Q: What does HSE give for SiGe2P4 (space group Fd-3m)?
A: The volume per atom is 18.3 Å³ per atom.

Q: What does r²SCAN give for In4GaP4As (space group I-4m2)?
A: The volume per atom is 25.1 Å³ per atom.

Task: estimate the HISS result for Pb4CdS3Se2 (space group I4mm).
Answer: volume per atom 26.4 Å³ per atom

Q: What does SCAN+rVV10 give for SiSH2 (space group Cm)?
A: The volume per atom is 17.4 Å³ per atom.

Q: What does r²SCAN give for Hg4ZnS5 (space group I-4m2)?
A: The volume per atom is 24.6 Å³ per atom.

Q: What does PET-MAD-S 1.6+D3(BJ) (machine-learned potential) give for PoTeSe4 (space group P2/m)?
A: The volume per atom is 28.5 Å³ per atom.

Q: What does HSE give for Cd4SnSe5 (space group I4/mmm) (+1% uniaxial deformation along [110])?
A: The volume per atom is 23.9 Å³ per atom.

Task: estimate the r²SCAN result for In5AlP6 (space group P3m1).
Answer: volume per atom 24.8 Å³ per atom

Q: What does PET-OMat-S (machine-learned potential) give for GaAl2As3 (space group P3m1) (+1.6% (11-20) biaxial strain)?
A: The volume per atom is 24.2 Å³ per atom.

Task: estimate the PET-OMAD-S (machine-learned potential) result for SrIrGe2 (space group R-3m).
Answer: volume per atom 20.7 Å³ per atom

Q: What does PET-MAD-S 1.6 (machine-learned potential) give for ZrTi3Ge2 (space group I4mm)?
A: The volume per atom is 17.3 Å³ per atom.

Q: What does GGA-PBEsol give for SnHgS2 (space group P-3m1)?
A: The volume per atom is 25.1 Å³ per atom.

Q: What does MACE-MPA-0 (machine-learned potential) give for SrTa2O6 (space group P-31m)?
A: The volume per atom is 14.9 Å³ per atom.
When SrTa2O6 (Pnma) is measured, the volume is 13.12 Å³/atom (diffraction).

Q: What does GGA-PBEsol give for Mg8Sn3Ge (space group Pm-3m)?
A: The volume per atom is 24.5 Å³ per atom.

Q: What does r²SCAN give for PbSe2 (space group I4/mcm) (+0.75% uniaxial deformation along [100])?
A: The volume per atom is 27.3 Å³ per atom.

Q: What does r²SCAN give for Si5C (space group Imm2)?
A: The volume per atom is 16.3 Å³ per atom.

Q: What does PET-OMAD-S (machine-learned potential) give for Si (space group C2/m)?
A: The volume per atom is 20.8 Å³ per atom.
When Si (Fd-3m) is measured, the volume is 20.02 Å³/atom (298 K, diffraction).

Task: estimate the optB88-vdW result for NbCdI4 (space group C2/m) (remark: doubtful: the cells may be in different spin or electronic states, so their differences needn't come from the stated change).
Answer: volume per atom 34.5 Å³ per atom

Q: What does SG4 give for TiGeO4 (space group I-4m2) (-3.6% biaxial strain in the (110) plane)?
A: The volume per atom is 10.7 Å³ per atom.

Q: What does PET-OMAD-S (machine-learned potential) give for Ti2WC2Si (space group P6_3mc)?
A: The volume per atom is 11.7 Å³ per atom.

Q: What does r²SCANh give for Ga2AlPTe3 (space group Cm)?
A: The volume per atom is 27.8 Å³ per atom.

Task: estimate the GGA-PBEsol result for GaAl4N5 (space group I-4) (at p = 10 GPa).
Answer: volume per atom 10.2 Å³ per atom

Q: What does HSE give for LuSc2N (space group R-3m)?
A: The volume per atom is 19.3 Å³ per atom.

Task: estimate the r²SCAN result for AuLiIn2O4 (space group P-6m2) (at p = 4 GPa).
Answer: volume per atom 13.7 Å³ per atom

Q: What does MACE-MPA-0 (machine-learned potential) give for NbAgRu (space group P6_3/mmc)?
A: The volume per atom is 16.3 Å³ per atom.

Q: What does PET-OMat-S (machine-learned potential) give for CuHg2GaTe4 (space group I-42m)?
A: The volume per atom is 32.3 Å³ per atom.

Task: estimate the N12 result for YAlGe (space group P2_1/m).
Answer: volume per atom 19.5 Å³ per atom
As measured, YAlGe (Cmcm) has a volume of 20.31 Å³/atom (diffraction).

Q: What does PET-OMat-S (machine-learned potential) give for CsIO3 (space group R3m)?
A: The volume per atom is 21.9 Å³ per atom.
Measurements on it find a volume of 20.37 Å³/atom (296 K, diffraction).

Task: estimate the HSE result for InGa4PAs4 (space group Cm).
Answer: volume per atom 23.4 Å³ per atom

Task: estimate the BEEF-vdW result for 2H-Ag.
Answer: volume per atom 18.6 Å³ per atom
In experiments on it, the volume is 17.81 Å³/atom (diffraction).

Task: estimate the r²SCAN+D3(BJ) result for RbMgCsF4 (space group I4mm).
Answer: volume per atom 17.1 Å³ per atom

Q: What does r²SCAN give for Zn2SeTe (space group Pmc2_1)?
A: The volume per atom is 25.6 Å³ per atom.